formula; symmetry; case; theory; remark; result; measured
AuO; P21/c, No. 14; -; r2SCAN; doubtful: two programs disagree under PBEsol; E_form -0.14 eV atom⁻¹; -
W3Se4; P63/m, No. 176; -; HSE06; -; calculated band-gap energy 0.00 eV; -
Ba2SrSn2O7; I4/mmm, No. 139; -; PBEsol; doubtful; hole effective mass (harmonic mean over directions) 1.669 mₑ; -
GdSH; P-6m2, No. 187; -; r2SCAN; without LO-TO splitting; ω_max(Γ) 1183 cm-1; -
Ni4AgSe8; F-43m, No. 216; -; AM05; -; density of states N(E) averaged over approximately E_F ± 0.4 eV 0.595 states/eV per atom; -
Ti3Fe4; I4/mmm, No. 139; -; MACE-MPA-0 (machine-learned potential); without LO-TO splitting; ω_max(Γ) 276 cm-1; -
Ni7Pb; Fm-3m, No. 225; -; PBEsol; -; "density of states N(E) averaged over approximately E_F ± 0.2 eV 1.444 states/eV per atom; spin polarization near the Fermi level -63.17 %; maximum local spin moment 0.581 μ_B"; -
YBO2Se; Cmc21, No. 36; +1.2% uniaxial strain along [010]; r2SCAN; -; calculated band-gap energy 2.80 eV; unstrained YBO2Se (Cmc21): band gap 3.45 eV (optical)
Hf5Au; C2/m, No. 12; -; PET-MAD-S 1.6 (machine-learned potential); -; "Hill shear modulus 37.09 GPa; VRH Young's modulus 99.15 GPa; ν (Hill average) 0.337; longitudinal sound speed in the polycrystalline material 3.258 km/s; polycrystalline transverse sound velocity 1.617 km/s; Debye temperature from elastic constants 195.1 K"; -
Zr5TaRu8Ga2; P2/m, No. 10; -; HSE06; -; mean atomic volume 16.0 Å³/atom; -
delafossite CuFeO2; R-3m; -; r2SCAN; -; E_form -1.23 eV atom⁻¹; formation enthalpy -1.38 eV/atom (single crystal, 298 K)
Co7Pt; Fm-3m, No. 225; +3% biaxial strain in the (001) plane; r2SCAN; -; mean atomic volume 11.8 Å³/atom; -